Calculations on FeNbO₆Pb₂ (space group Pmm2) with PET-OMat-S (machine-learned potential) (remark: without LO-TO splitting) yield a top zone-centre optical mode of 777 cm-1. Calculations on FeNi2O4 (space group Fd-3m) (+0.5% biaxial strain in the (001) plane) with PBE (remark: doubtful) yield a theoretical density of 5.909 g cm⁻³, an average nearest-neighbour interatomic distance of 1.857 angstrom, a smallest first-neighbour distance of oxygen of 1.803 angstrom, a first-shell O bond distance (max.) of 2.005 angstrom and an εzz (z normal to the (001) plane) of -0.896 %. With PET-OMat-S (machine-learned potential), we obtain for FeMnNi₂ (space group Imm2) an E_form of 0.0 eV/atom. Calculations on TiGe (space group F-43m) with PET-OMat-S (machine-learned potential) yield an E_form of 0.4 eV/atom. With LDA (VWN), we obtain for CNTiV (space group P3m1) (fixed TiNbCN cell) a magnetization M of 0.0 μ_B/atom. Calculations on spinel cobalt(II) orthosilicate (uniaxial [001] strain of +1%) with PBE yield a mean density of states in a window of roughly ±0.4 eV centred on EF of 0.598 states/eV per atom, a spin polarisation of the electronic states near the Fermi level of -97.96 %, a maximum site-projected spin moment of 2.594 μ_B, a ΔE vs. the undeformed cell of 0.583 meV atom⁻¹ and a uniaxial tensile stress (negative in compression) of 2.085 GPa. In the lab, unstrained Co2SiO4 (Pnma) shows an ordered moment of 3.9 μB (for Co, 4.2 K, Co1 (4a) site, neutron diffraction). With LDA, we obtain for LiNaSe₆Ta₂ (space group R32) (remark: doubtful: it includes the strain energy of another functional's geometry) an E_form of -0.7 eV/atom. Calculations on AgCsF₂ (space group P4/mmm) with r²SCAN+D3(BJ) yield a mh* (harmonic average over directions) of 1.819 m₀. Calculations on GeO₆Si₂ (space group C2) ((001) biaxial strain, ε = -3%) with PBE (remark: doubtful) yield a mh* (harmonic average over directions) of 2.598 m₀. Calculations on Al₄CoCu (space group P4/mmm) (fixed IrCuAl₄ cell) with WC yield a mean density of states in a window of roughly ±0.2 eV centred on EF of 0.527 states/eV per atom. With PBE, we obtain for W3Mo5N8 (space group P3m1) (+1% biaxial strain in the (0001) plane) a volume per atom of 10 Å^3/atom. Calculations on CO₄Si (space group Cmmm) (pressurized to 2 GPa) with GW (G₀W₀@PBE) yield a calculated band gap Eg of 3.7 eV. With PBE0@PBE, we obtain for Bi₂GeSb₂Te₇ (space group P3m1) (remark: doubtful: the step to a band edge, which was taken from another method's bands, may not hold here) a calculated band gap Eg of 0.9 eV. With PBE, we obtain for zinc-blende gallium(III) nitride (pressurized to 6 GPa) an average high-frequency dielectric constant of 5.746. As measured, GaN (zinc blende, F-43m) at ambient pressure has an electronic permittivity of 5.35 (single crystal, 300 K). With PBEsol, we obtain for Al₂GaIn₃N₆ (space group P3m1) a lattice constant a of 3.330 angstrom, a c-axis length of 16.34 angstrom, a theoretical density of 5.843 g cm⁻³, an average nearest-neighbour interatomic distance of 1.992 angstrom, a smallest first-neighbour distance of gallium of 1.951 angstrom and a first-shell Ga bond distance (max.) of 2.011 angstrom. Calculations on Ca₂O₆SnTi (space group P4/mmm) (pressurized to 3 GPa) with rigid-ion Morse (force field) yield a volume per atom of 12 Å^3/atom. With LDA, we obtain for Ca₆GeN₂Si (space group Fm3̄m) a Poisson's ratio (Voigt–Reuss–Hill average) of 0.231, a longitudinal sound velocity vl (polycrystalline) of 6.530 km/s, a transverse sound velocity vt of the polycrystalline aggregate of 3.862 km/s and an elastic Debye temperature θD of 464.2 K. With GW (G₀W₀@PBE), we obtain for magnesium silicon nitride (space group P3m1) a calculated smallest direct gap of 3.152 eV. Experiment gives MgSiN2 (Pna21) a smallest direct gap of 6.35 eV (film, optical transmittance). Calculations on Ba2ZrTiO6 (space group P4/mmm) (+1.2% biaxial strain in the (001) plane) with MACE-MPA-0 (machine-learned potential) yield a ΔE vs. the undeformed cell of 3.805 meV atom⁻¹ and an average in-plane stress (tensile positive) of 3.480 GPa. With B3PW91, we obtain for Ge₃Si (space group P6̄m2) (uniaxial [11̄00] strain of +2%) a calculated smallest direct gap of 1.125 eV. With PBE, we obtain for rhodium monosilicide (space group P2₁/c) ((001) biaxial strain, ε = -1.5%) a mean density of states in a window of roughly ±0.2 eV centred on EF of 0.104 states/eV per atom and an average in-plane stress (tensile positive) of -5.586 GPa. Calculations on GeO₄Si (space group C222₁) with PBE yield a lattice constant a of 7.181 angstrom, a lattice parameter b of 7.189 angstrom, a c-axis length of 7.114 angstrom, a theoretical density of 2.979 g cm⁻³, a smallest first-neighbour distance of silicon of 1.635 angstrom and a first-shell Si bond distance (max.) of 1.637 angstrom. With GFN1-xTB (tight binding), we obtain for Pb4Se3Te (space group C2/m) a volume per atom of 27 Å^3/atom. Calculations on platinum with GFN1-xTB (tight binding) yield a c11 of 196.2 GPa, a c12 of 192.4 GPa and a c44 of -29.86 GPa. Measurements on Pt (Fm-3m) find a C11 of 346.7 GPa (fcc, 298 K), a C12 of 250.7 GPa (cubic, single crystal) and a C44 of 76.5 GPa (single crystal, 300 K).